- pyrite-type AuSb2, Bi substitutional on Sb, 12.5% Bi-doped: SCAN average DOS within approximately ±0.4 eV of the Fermi level 0.409 states/eV per atom
- 3R-AgNiO2: PBE average DOS within approximately ±0.4 eV of the Fermi level 0.481 states/eV per atom, spin polarisation near the Fermi level 71.13 %, largest on-site spin moment 0.736 μ_B [experiment: AgNiO2 (2H hexagonal, charge-ordered sqrt3 x sqrt3 cell, P6322): ordered moment = 1.522 μB (for Ni, 4 K, neutron powder diffraction)]
- Li4SrP2 [R-3m], (10-10) surface, 3.7 Å film: PBEsol theoretical bandgap 0.00 eV
- ZrNCl [R-3m]: PBE0@PBE theoretical max. energy gap near E_F 3.676 eV, theoretical highest occupied to lowest unoccupied eigenvalue gap 3.676 eV [experiment: band gap = 2.5 eV]
- ordered Ba0.5Sr0.5Zr0.5Ti0.5O3 [Pm]: HSE06 theoretical bandgap 3.73 eV
- ordered InP0.5Sb0.5 [R3m]: PET-OMAD-S (machine-learned potential) elastic constant C44 18.75 GPa
- ScAl2In3N6 [C2/m]: PBEsol static dielectric constant κ 35.5
- NbN [Fm-3m]: PBE average DOS within approximately ±0.4 eV of the Fermi level 0.474 states/eV per atom
- Ti3IrSi4 [Pm]: LDA lattice parameter along the a axis 4.858 angstrom, b-axis length 3.737 angstrom, unit cell dimension c 6.084 angstrom
- HfZr2SnS8 [Cm], two-dimensional crystal, 2-layer-thick film: PBE+D3(BJ) theoretical bandgap 0.83 eV
- ordered Si0.5Ge0.5 [P-3m1], Pb substitutional on Ge (next to 4 Si), on 1 of 16 sublattice sites: PET-OMat-S (machine-learned potential) substitution energy 1.29 eV
- matlockite-type SrFBr [P4/nmm], Te substitutional on Br, on 1 of 8 sublattice sites: PBEsol net spin magnetization integrated over the cell 1 μ_B, largest on-site spin moment 0.511 μ_B
- HfGeSi4N8 [I-4]: PBE (remark: doubtful: the cell and its end members may not have kept one structure) alloy formation enthalpy from the I-42d parent compounds GeSi2N4 and HfSi2N4 61.27 meV/atom
- MgPb4Se3Te2 [Cm]: PBE average volume per atom 30.6 Å^3/atom
- trigonal Te, substitutional As impurity, on 1 of 27 sublattice sites: r2SCAN+D3(BJ) theoretical highest occupied to lowest unoccupied eigenvalue gap 0.000 eV
- inverse spinel Cd2SnO4 [Imma], F substitutional on O (next to 3 Cd and 1 Sn), on 1 of 16 sublattice sites: PBE substitution energy -0.99 eV
- D03 Fe3Ga [Fm-3m], (110) surface, 6.0 Å film: PBEsol average nearest-neighbour interatomic distance 2.443 angstrom, extent of the slab's atomic coordinates along the surface normal 4.351 angstrom, shortest interatomic distance d_min 2.404 angstrom
- Al4PN3, two-dimensional crystal: SevenNet-0 (machine-learned potential) enthalpy of formation -0.54 eV per atom
- InN, (11-20) surface, 3.6 Å thick film: PBE theoretical bandgap 1.05 eV [experiment: bulk InN (P63mc): band gap = 0.7 eV (photoluminescence)]
- ordered Sc0.5Al0.5N [P3m1]: PET-OMat-S (machine-learned potential) enthalpy of formation -1.49 eV per atom
- CoSO [P3m1]: rev-vdW-DF2 lattice parameter along the a axis 3.022 angstrom, unit cell dimension c 4.503 angstrom
- MnHgTe2 [R3m]: PET-OMat-S (machine-learned potential) (remark: not the ground state) bulk elastic modulus 35 GPa
- CdZn4S4Se [R3m]: PBEsol harmonic average of the effective mass of holes over crystal directions 0.398 m_e
- ZrTa2C3 [Immm]: LDA average DOS within approximately ±0.2 eV of the Fermi level 0.294 states/eV per atom